When Mo3WTe8 (space group Imm2, no. 44) is calculated with rev-vdW-DF2, the V/N is 25.4 Å³ per atom. When GeSi3C3Sn (space group P3m1) (+0.8% uniaxial strain along [11-20]) is calculated with PBE+D3(BJ), the V/N is 14.1 Å³ per atom. We ran PET-OMat-S (machine-learned potential) on Ni2FeMnP2 (space group Pmn2_1, no. 31) (-2% strain applied along the [100] axis) and found that its V/N is 11.1 Å³ per atom. We ran SCAN on β-PbO2 (space group P42/mnm) and found that its V/N is 14.3 Å³ per atom. Experimentally, it has a volume of 13.87 Å³/atom (diffraction).